Calculations on NiSi2 (Fm-3m) (+2% uniaxial strain along [110]) with GGA-PBEsol (remark: without LO-TO splitting) yield a highest phonon wavenumber at q = 0 (without LO–TO splitting) of 346 1/cm.
Calculations on Sc2GeSe (R-3m) (+3.38% shear strain between [0001] and [1-100]) with HISS yield a theoretical energy gap of 0.00 eV.
Calculations on Li2TiO3 (No. 65) with TPSS yield an average volume per atom of 9.3 A^3/atom. When Li2TiO3 (C2/c) is measured, the volume is 8.86 Å³/atom (diffraction).
Calculations on BeZnS2 (P-4m2) (-3% biaxial strain in the (001) plane) with GGA-PBEsol (remark: without LO-TO splitting) yield a highest phonon wavenumber at q = 0 (without LO–TO splitting) of 600 1/cm.
Calculations on HfIrRhIn (No. 119) with MACE-MPA-0 (machine-learned potential) yield a ΔH_f of -0.73 eV per atom.
Calculations on In2AlNAs2 (No. 156) with GGA-PBEsol yield an average volume per atom of 21.8 A^3/atom.
With r²SCAN, we obtain for LaYCu2In6 (No. 38) a mass density of 7.452 g/cm3, an avg. NN distance r_NN of 2.719 Å, a lattice parameter a of 6.294 Å, a b of 6.291 Å, a lattice parameter c of 11.75 Å and a mean bond length at the La site for 16-fold coordination of 3.536 Å.
Calculations on K2YBiS4 (No. 10) with evGW0@PBEsol yield a theoretical energy gap of 3.19 eV.